r²SCAN+rVV10 run on Al₃Co in P4/mmm, no. 123, under biaxial strain of +1.6% in the (001) plane finished: density of states within about 0.2 eV of the Fermi energy = 0.436 states/eV per atom, mean carrier speed at the Fermi energy = 5.825 10⁵ m/s, ΔE vs. the undeformed cell = 5.075 meV per atom, average in-plane normal stress (+ tensile, − compressive) = 3.614 GPa
DFT (r2SCAN) run on Ag4S3 in R-3m (remark: doubtful: it includes the strain energy of another functional's geometry) finished: heat of formation = 0.01 eV atom⁻¹
DFT (r2SCAN) run on AgBiClP, two-dimensional (2D) nanosheet (remark: doubtful) finished: valence band maximum below the vacuum level = 4.09 eV
DFT (PBEsol) run on Ta in Im-3m finished: volume per atom = 17.7 Å3/atom [observed: volume = 18.06 Å³/atom (diffraction)]
DFT (PBE) run on Ca₂O₆RhV in P4/mmm, no. 123 finished: mass per unit volume = 4.750 g cm⁻³, mean nearest-neighbor separation = 2.052 Å, a = 3.918 Å, c-axis lattice parameter = 7.516 Å, average distance from the Rh site to its 6 nearest neighbors = 1.957 Å
GFN1-xTB (tight binding) run on S₄Se₄TaW₃ in P3m1, no. 156, +1.6% (0001) biaxial strain, out-of-plane dimension fixed finished: density of states within about 0.4 eV of the Fermi energy = 0.278 states/eV per atom, ΔE vs. the undeformed cell = 5.806 meV per atom, average in-plane normal stress (+ tensile, − compressive) = 3.175 GPa
MACE-MPA-0 (machine-learned potential) run on FeMnNi₉Pt in P3m1, no. 156, -2.4% (0001) biaxial strain, out-of-plane dimension fixed finished: ΔE vs. the undeformed cell = 23.32 meV per atom, average in-plane normal stress (+ tensile, − compressive) = -14.44 GPa
r²SCAN+rVV10 run on AsO₄V in Cmcm, no. 63 finished: maximum local spin moment = 1.863 μB
DFT (LDA) run on In2SeS in P-6m2 finished: CBM effective mass = 0.07 m₀
DFT (PBEsol) run on CN₂Nb₂Ta in Immm, no. 71, +3% (001) biaxial strain, out-of-plane dimension fixed finished: density of states within about 0.2 eV of the Fermi energy = 0.467 states/eV per atom, ΔE vs. the undeformed cell = 42.35 meV per atom, average in-plane normal stress (+ tensile, − compressive) = 19.94 GPa
DFT (PBE) run on AsPSnZn in I2₁2₁2₁, no. 24, under biaxial strain of -1% in the (001) plane finished: longest Zn–X distance (X = first-shell neighbor) = 2.485 Å, lattice strain Δd/d_0 of the (001) planes = 0.937 %
PBE0@PBE run on alpha-GeTe in R3m, +1% uniaxial strain along [11-20] finished: calculated energy band gap = 1.10 eV [observed: unstrained GeTe (R3m): optical gap = 0.5 eV]
DFT (r2SCAN) run on Cr₃MoO₈ in Cmmm, no. 65 finished: density of states within about 0.4 eV of the Fermi energy = 0.247 states/eV per atom, spin polarization ratio near the Fermi energy = 92.39 %, maximum local spin moment = 2.630 μB
DFT (PBEsol) run on Al₃Cu₂Pt in Fmm2, no. 42, under an applied pressure of 1.5 GPa finished: volume per atom = 13.8 Å3/atom
MACE-MPA-0 (machine-learned potential) run on AlCu₂O₄Sc in C2/m, no. 12 finished: heat of formation = -2.30 eV atom⁻¹
DFT (PBE) run on As₂GeK₂ in Ibam, no. 72 finished: directionally averaged hole effective mass (harmonic mean) = 0.973 m₀
DFT (PBE) run on ordered Sn₀.₅Si₀.₅O₂ in C2, no. 5, -3% uniaxial deformation along [001], cell otherwise fixed finished: mean nearest-neighbor separation = 1.706 Å, shortest bond length from Si to its first coordination sphere = 1.621 Å, longest Si–X distance (X = first-shell neighbor) = 1.642 Å
DFT (r2SCAN) run on Mo₂N₄WZr in P2/m, no. 10 finished: density of states within about 0.2 eV of the Fermi energy = 0.445 states/eV per atom
PBE+D3(BJ) run on S₄SnTi in P3̄m1, no. 164, under biaxial strain of -1.2% in the (0001) plane (remark: without LO-TO splitting) finished: highest-frequency Γ mode without LO–TO splitting = 381 cm-1
DFT (PBEsol) run on ordered In₀.₅Ga₀.₅N in R3m, no. 160, under biaxial strain of +1.5% in the (0001) plane finished: lattice strain Δd/d_0 of the (0001) planes = -0.806 %
PET-OMat-S (machine-learned potential) run on BiBr₃Mg₂Pb in P4/mmm, no. 123 finished: volume per atom = 31.9 Å3/atom
DFT (PBEsol) run on AuZn₂ in I4/mmm, no. 139 finished: lowest ω_opt(Γ) (< 0 if imaginary) = 115.0 cm-1
DFT (PBE) run on N₄Ru₃W in P3̄m1, no. 164 finished: density of states within about 0.2 eV of the Fermi energy = 0.986 states/eV per atom
MEAM (force field) run on rock salt NTi, under biaxial strain of -1.5% in the (001) plane finished: volume per atom = 9.3 Å3/atom [observed: unstrained NTi (Fm-3m): volume = 9.49 Å³/atom (diffraction)]
LDA (VWN) run on Co₃GeNiSi₃ in Pm, no. 6 finished: calculated energy band gap = 0.00 eV
LAK run on ordered AgI₀.₅Br₀.₅ in P4/mmm, no. 123 finished: volume per atom = 28.9 Å3/atom
DFT (PBEsol) run on B₂C₂Ge₃Zn₃ in P6̄m2, no. 187 finished: volume per atom = 12.8 Å3/atom
DFT (LDA) run on hexagonal GaTe in P6₃/mmc, no. 194 finished: incompressibility = 30 GPa [observed: GaTe (C2/m): bulk modulus = 30 GPa (lattice constants under pressure)]
GFN1-xTB (tight binding) run on Bi8Te9 in R-3m, -2% biaxial strain in the (0001) plane finished: ΔE vs. the undeformed cell = 3.680 meV per atom, average in-plane normal stress (+ tensile, − compressive) = -0.980 GPa
DFT (r2SCAN) run on Al₄MoTi in P2/c, no. 13 finished: mean first-shell distance at the Al site = 2.877 Å
MACE-MPA-0 (machine-learned potential) run on HfN₄Si₂ in R3m, no. 160, under biaxial strain of -3% in the (112̄0) plane finished: volume per atom = 10.1 Å3/atom
DFT (PBE) run on GeSSb₂Te₃, two-dimensional (2D) nanosheet (remark: doubtful) finished: valence band maximum below the vacuum level = 5.29 eV